{"formula": "PtNi3Al4", "sg": "Cmmm", "xc": "PBEsol", "cell volume per atom [Å³ per atom]": 12.4}
{"formula": "In₂GaAsSb₂", "sg": "P3m1, trigonal", "xc": "MACE-MPA-0 (machine-learned potential)", "E_form [eV per atom]": -0.16}
{"formula": "ilmenite-type ZnTiO3", "sg": "R-3", "case": "neutral Li interstitial, 40-atom cell", "xc": "PBE", "calculated maximum bandgap in the neighbourhood of the Fermi energy [eV]": 2.990, "calculated highest occupied to lowest unoccupied eigenvalue gap [eV]": 0.000, "experimental value": "undoped ZnTiO3 (R-3): band gap = 3.1 eV"}
{"formula": "ordered Sn₀.₀₆₂₅Ge₀.₉₃₇₅", "sg": "P3m1, trigonal", "case": "neutral V_Ge center (site 6 of 15), 48-site supercell, μ_Sn at the Sn-rich limit", "xc": "PBE", "remark": "doubtful: it includes the strain energy of another functional's geometry", "formation energy E_f [eV]": 1.88}
{"formula": "HfZrBr8", "sg": "P2", "xc": "SCAN", "remark": "doubtful", "mh* (harmonic average over directions) [m₀]": 1.377}
{"formula": "ordered W₀.₇₅Mo₀.₂₅Se₂", "sg": "Pmm2, orthorhombic", "case": "neutral V_Se center (site 4 of 4), relative to the pure elements, supercell of 24 atoms", "xc": "LDA", "remark": "doubtful: it includes the strain energy of another functional's geometry", "formation energy E_f [eV]": 3.40}
{"formula": "Si₄Ge₃C", "sg": "P4̄3m, cubic", "case": "Al_Si center, Al doping level: 6.25%", "xc": "GFN1-xTB (tight binding)", "average DOS within approximately ±0.4 eV of the Fermi level [states/eV per atom]": 0.266}
{"formula": "delta′-dititanium nitride", "sg": "I4₁/amd, tetragonal", "case": "P_N center, substitution level 1/10", "xc": "PBEsol", "average DOS within approximately ±0.4 eV of the Fermi level [states/eV per atom]": 0.509}
{"formula": "ruthenium ditelluride", "case": "film, in (010) orientation,, ~13 Å thick, outermost Te replaced by Se", "xc": "HSE06", "valence band maximum below the vacuum level [eV]": 5.32}
{"formula": "full-Heusler TiRu₂Al(110) surface", "case": "thickness t = 4.3 Å", "xc": "r2SCAN", "remark": "doubtful: it includes the strain energy of another functional's geometry", "surface energy γ [J/m^2]": 2.55}
{"formula": "MnFeNi", "sg": "I4mm", "case": "(110) surface, 3.4 Å film", "xc": "MEAM (force field)", "surface energy γ [J/m^2]": 1.93}
{"formula": "auric oxide(010) surface", "sg": "Fdd2, orthorhombic", "case": "thickness t = 12.8 Å", "xc": "PBEsol", "calculated electronic band gap [eV]": 0.22}
{"formula": "1T-TiSe2", "sg": "P-3m1", "case": "sheet, 3 layers", "xc": "r2SCAN", "average DOS within approximately ±0.2 eV of the Fermi level [states/eV per atom]": 0.224}
{"formula": "Ta2WPtSi2Ge2", "sg": "Pm", "xc": "PBE", "volumetric mass density [g/cm3]": 12.31, "average nearest-neighbor distance [angstrom]": 2.540, "lattice parameter a [angstrom]": 4.811, "b-axis length [angstrom]": 4.330, "lattice parameter c [angstrom]": 6.168, "∠(a, c) of the conventional cell [degrees]": 98.45}
{"formula": "AlBP₂", "sg": "P4̄m2, tetragonal", "xc": "PBE+rVV10L", "highest Γ-point phonon frequency of the simulation cell [1/cm]": 658.9}
{"formula": "otavite (cadmium carbonate)", "sg": "R3̄c, rhombohedral", "xc": "RPBE", "cell volume per atom [Å³ per atom]": 12.5, "experimental value": "volume = 11.39 Å³/atom (diffraction)"}
{"formula": "chromium orthovanadate-III", "xc": "PBE", "lattice parameter a [angstrom]": 5.585, "b-axis length [angstrom]": 8.355, "lattice parameter c [angstrom]": 6.103, "experimental value": "a = 5.568, b = 8.208, c = 5.977 Å (diffraction, on the paper's own axes)"}
{"formula": "Ba₅Ta₂Nb₂O₁₅", "sg": "P3̄m1, trigonal", "xc": "SevenNet-l3i5+D3(BJ) (machine-learned potential)", "bulk modulus K [GPa]": 118}
{"formula": "Ta6SnSb", "sg": "Pm-3", "xc": "PBEsol", "cell volume per atom [Å³ per atom]": 18.1}
{"formula": "InGaAlN₃(112̄0) surface", "sg": "P3m1, trigonal", "case": "thickness t = 6.6 Å", "xc": "PET-OMAD-S (machine-learned potential)", "surface energy γ [J/m^2]": 1.60}
{"formula": "MgPd", "case": "(110) film, about 9 Å thick", "xc": "PBE", "remark": "doubtful", "average DOS within approximately ±0.2 eV of the Fermi level [states/eV per atom]": 0.426}
{"formula": "γ-molybdenum monocarbide", "sg": "P6̄m2, hexagonal", "xc": "r2SCAN", "average DOS within approximately ±0.4 eV of the Fermi level [states/eV per atom]": 0.208}
{"formula": "Sr2HfTiO6", "sg": "P4mm", "xc": "PBEsol", "cell volume per atom [Å³ per atom]": 12.9}
{"formula": "YSc₃AlN₅", "sg": "Cm, monoclinic", "case": "neutral V_Sc center (site 3 of 3), supercell size: 50 atoms", "xc": "PBEsol", "largest on-site spin moment [μ_B]": 0.158}
{"formula": "GeSb₂Se₂Te₂", "sg": "R3m, rhombohedral", "xc": "PET-OMat-S (machine-learned potential)", "remark": "doubtful: it includes the strain energy of another functional's geometry", "E_form [eV per atom]": -0.15}
{"formula": "TiSiC₂", "sg": "R3m, rhombohedral", "case": "neutral Tiᵢ center, relative to the pure elements, supercell of 28 atoms", "xc": "PBE", "formation energy E_f [eV]": 2.22}
{"formula": "BaGe3", "sg": "P63/mmc", "case": "(10-11) surface, 11.5 Å film", "xc": "PBEsol+D3(BJ)", "average DOS within approximately ±0.2 eV of the Fermi level [states/eV per atom]": 0.247}
{"formula": "HfVSi", "sg": "P4/nmm, tetragonal", "case": "Zr_Hf center, Zr doping level: 25%", "xc": "LDA", "average DOS within approximately ±0.4 eV of the Fermi level [states/eV per atom]": 0.523}
{"formula": "ordered GaAs₀.₇₅P₀.₂₅", "sg": "P4̄3m, cubic", "xc": "SevenNet-l3i5 (machine-learned potential)", "E_form [eV per atom]": -0.37}
{"formula": "zinc-blende AlP", "sg": "F-43m", "xc": "r2SCAN+rVV10", "E_form [eV per atom]": -0.73, "experimental value": "formation enthalpy = -166.6 kJ/mol, or -0.8633 eV/atom (sphalerite)"}
{"formula": "Re₃Co(101̄0) surface", "sg": "P6₃/mmc, hexagonal", "case": "thickness t = 9.2 Å", "xc": "PET-OMat-S (machine-learned potential)", "surface energy γ [J/m^2]": 3.18}
{"formula": "WTiC2", "sg": "R-3m", "case": "(10-10) surface, 3.5 Å film", "xc": "PBE", "average DOS within approximately ±0.2 eV of the Fermi level [states/eV per atom]": 0.554}